DFT results

Crystal & Symmetry & System & Theory & Remark & Result & measured \\
\hline
Chevrel-phase Mo$_{3}$Te$_{4}$ & - & Br atom occupying a Te lattice site (3-fold site), 1 in every 16 substituted & HSE06 & - & computed maximum bandgap in the neighbourhood of the Fermi energy 1.111 eV; computed energy gap between occupied and unoccupied states 0.000 eV & undoped Mo3Te4 (hR15, R-3): band gap 0 eV (a metal, no gap) \\
Cu2 O5 Y2 & Pnma, No. 62 & Li atom occupying a Cu lattice site (4-fold site), 1 in every 8 substituted & HSE06 & doubtful: a hybrid seldom loses a moment, so this one has probably kept a false state from its start & computed maximum bandgap in the neighbourhood of the Fermi energy 1.649 eV; computed energy gap between occupied and unoccupied states 1.649 eV; net spin magnetisation per cell 0.000 μB; highest spin moment of any atom 0.696 μB & - \\
delafossite copper gallium oxide & - & Nb atom occupying a Ga lattice site, with 25% niobium & MS1 & doubtful: the moment doesn't fit the electron count, so bands are partly filled on this k-mesh & computed maximum bandgap in the neighbourhood of the Fermi energy 0.938 eV; computed energy gap between occupied and unoccupied states 0.000 eV & undoped CuGaO2 (R-3m): band gap 2.55 eV (powder, optical absorption) \\
Mg4 Pb1 Se5 & Imm2, No. 44 & Te atom occupying a Se lattice site (next to 4 Mg), with 10% tellurium & HSE06 & - & computed maximum bandgap in the neighbourhood of the Fermi energy 2.214 eV; computed energy gap between occupied and unoccupied states 2.214 eV & - \\
Pb3SnSe4 & P-1 & - & HSE06 & - & computed maximum bandgap in the neighbourhood of the Fermi energy 0.476 eV; computed energy gap between occupied and unoccupied states 0.476 eV & - \\
ordered Hf$_{0.6}$Zr$_{0.4}$S$_{1.2}$Se$_{0.8}$ & P3m1, No. 156 & Sc atom occupying a Zr lattice site (next to 6 S), 1 in every 6 substituted & DD-RSH-CAM & doubtful & computed maximum bandgap in the neighbourhood of the Fermi energy 0.852 eV; net spin magnetisation per cell 0.500 μB; highest spin moment of any atom 0.068 μB & - \\
thortveitite-type scandium pyrogermanate & - & P atom occupying an O lattice site (site 2 of 3), 1 in every 21 substituted & LDA & doubtful & computed maximum bandgap in the neighbourhood of the Fermi energy 1.906 eV & - \\
Rb2 S3 Si1 & C2/m, No. 12 & - & r2SCAN & - & computed maximum bandgap in the neighbourhood of the Fermi energy 3.257 eV; computed energy gap between occupied and unoccupied states 3.257 eV & - \\
ordered CdS$_{0.25}$Se$_{0.75}$ & P3m1, No. 156 & neutral vacancy on the S sublattice (site 1 of 2), 48 atoms per supercell & PBE0 & - & computed maximum bandgap in the neighbourhood of the Fermi energy 2.133 eV; computed energy gap between occupied and unoccupied states 2.133 eV & - \\
ordered Ba$_{0.8}$Sr$_{0.2}$Te & Fmmm, No. 69 & As atom occupying a Te lattice site (next to 5 Ba and 1 Sr), 1 in every 15 substituted & HSE06 & - & computed maximum bandgap in the neighbourhood of the Fermi energy 1.837 eV; computed energy gap between occupied and unoccupied states 0.000 eV & - \\
Al1 Ga5 In1 Sb7 & Cm, No. 8 & distant pair & mBEEF & - & computed maximum bandgap in the neighbourhood of the Fermi energy 0.256 eV; computed energy gap between occupied and unoccupied states 0.256 eV & - \\
Al1 In5 P4 Sb2 & P1, No. 1 & Ge atom occupying a P lattice site (site 2 of 4), 1 in every 8 substituted & HSE06 & - & computed maximum bandgap in the neighbourhood of the Fermi energy 0.435 eV; computed energy gap between occupied and unoccupied states 0.000 eV & - \\
AgAlS$_{2}$ (silver aluminum sulfide) & P3m1, No. 156 & - & SOGGA & - & computed maximum bandgap in the neighbourhood of the Fermi energy 1.653 eV; computed energy gap between occupied and unoccupied states 1.653 eV & AgAlS2 (I-42d): band gap 3.13 eV (single crystal, room-temperature gap) \\
gamma-nickel orthosilicate & - & H atom occupying an O lattice site, with 3.12% hydrogen & HSE06 & - & computed maximum bandgap in the neighbourhood of the Fermi energy 2.654 eV; computed energy gap between occupied and unoccupied states 2.654 eV; net spin magnetisation per cell 31 μB; highest spin moment of any atom 1.745 μB & - \\
Ca4NBiSe & Cmcm & neutral H interstitial, 28-atom cell & r2SCAN+SOC & - & computed maximum bandgap in the neighbourhood of the Fermi energy 0.918 eV; computed energy gap between occupied and unoccupied states 0.000 eV & - \\
Cr1 Se4 Te2 W2 & P3m1, No. 156 & - & DD-r2SCANH & not the ground state; doubtful & computed maximum bandgap in the neighbourhood of the Fermi energy 1.006 eV; computed energy gap between occupied and unoccupied states 1.006 eV & - \\
O8 Si1 Sn6 & F$\bar{4}$3m, No. 216 & Se atom occupying a Sn lattice site, with 8.33% selenium & r2SCAN & doubtful: the cell's symmetry or starting geometry may have kept it from a lower structure & computed maximum bandgap in the neighbourhood of the Fermi energy 1.355 eV; computed energy gap between occupied and unoccupied states 1.355 eV & - \\
In2GaP2As & Cm & - & RS-DDH & - & computed maximum bandgap in the neighbourhood of the Fermi energy 1.055 eV; computed energy gap between occupied and unoccupied states 1.055 eV & - \\
Au1 Br2 Rb3 & I4/mmm, No. 139 & Cs atom occupying a Rb lattice site (next to 4 Au and 2 Br), 1 in every 15 substituted & DD-r2SCANH & - & computed maximum bandgap in the neighbourhood of the Fermi energy 4.887 eV; computed energy gap between occupied and unoccupied states 4.887 eV & - \\
Cd3 Mg3 S2 Te4 & P1, No. 1 & Se atom occupying a Te lattice site (site 3 of 4), 1 in every 12 substituted & DD-r2SCANH & - & computed maximum bandgap in the neighbourhood of the Fermi energy 2.465 eV; computed energy gap between occupied and unoccupied states 2.465 eV & - \\
Cu2CdGeTe4 & I-42m & Mg substituting for Cu, 1 in 8 & HSE06 & doubtful & computed maximum bandgap in the neighbourhood of the Fermi energy 0.568 eV & - \\
corundum-type indium oxide & R$\bar{3}$c, No. 167 & Si atom occupying an O lattice site, 1 in every 18 substituted & DD-r2SCANH & - & computed maximum bandgap in the neighbourhood of the Fermi energy 1.586 eV; computed energy gap between occupied and unoccupied states 1.586 eV & undoped In2O3 (corundum (α), R-3c): optical gap 3.7 eV \\
ordered Mg$_{0.5}$Cd$_{0.5}$SiP$_{2}$ & I$\bar{4}$, No. 82 & Zn atom occupying a Cd lattice site, 1 in every 4 substituted & PBEsol & - & computed maximum bandgap in the neighbourhood of the Fermi energy 1.243 eV; computed energy gap between occupied and unoccupied states 1.243 eV & - \\
Mg2GeO4 & Fd-3m & Be substituting for Mg, 1 in 8 & PBE0 & - & computed maximum bandgap in the neighbourhood of the Fermi energy 5.529 eV; computed energy gap between occupied and unoccupied states 5.529 eV & Mg2GeO4 (spinel, Fd-3m): optical gap 5.1 eV (film, spectroscopic ellipsometry) \\
Al3 N1 P2 & P6$_{3}$mc, No. 186 & - & PBE0 & - & computed maximum bandgap in the neighbourhood of the Fermi energy 1.629 eV; computed energy gap between occupied and unoccupied states 1.629 eV & - \\
ordered Ga$_{0.5}$Al$_{0.5}$Te$_{0.25}$Se$_{0.75}$ & P3m1, No. 156 & - & HSE06+D3(BJ) & - & computed maximum bandgap in the neighbourhood of the Fermi energy 1.433 eV; computed energy gap between occupied and unoccupied states 1.433 eV & - \\
Cs2NaAsBr6 & Fm-3m & - & HSE06 & - & computed maximum bandgap in the neighbourhood of the Fermi energy 3.202 eV; computed energy gap between occupied and unoccupied states 3.202 eV & - \\
beta-zinc diphosphide & - & - & TASK & - & computed maximum bandgap in the neighbourhood of the Fermi energy 1.356 eV; computed energy gap between occupied and unoccupied states 1.356 eV & band gap 1.6 eV (beta, monoclinic, exciton optical spectroscopy) \\
Cl6 Cs1 I1 & R$\bar{3}$m, No. 166 & - & r2SCAN+D4 & - & computed maximum bandgap in the neighbourhood of the Fermi energy 2.410 eV; computed energy gap between occupied and unoccupied states 2.410 eV & - \\
weissbergite (thallium antimony sulfide) & P$\bar{1}$, No. 2 & Te atom occupying a S lattice site (site 4 of 4), 1 in every 16 substituted & PBEsol & - & computed maximum bandgap in the neighbourhood of the Fermi energy 0.871 eV; computed energy gap between occupied and unoccupied states 0.871 eV & undoped TlSbS2 (P-1): band gap 1.56 eV (300 K, indirect, reflectivity) \\
Ba2InTaO6 & Fm-3m & Sc substituting for Ba, 1 in 8 & HSE06 & doubtful & computed maximum bandgap in the neighbourhood of the Fermi energy 4.099 eV; computed energy gap between occupied and unoccupied states 1.358 eV; net spin magnetisation per cell 1 μB; highest spin moment of any atom 0.506 μB & - \\
ordered Mg$_{0.125}$Cd$_{0.5}$Zn$_{0.375}$S & Cm, No. 8 & neutral vacancy on the S sublattice (site 8 of 8), 32 atoms per supercell & LDA & - & computed maximum bandgap in the neighbourhood of the Fermi energy 1.203 eV; computed energy gap between occupied and unoccupied states 1.203 eV & - \\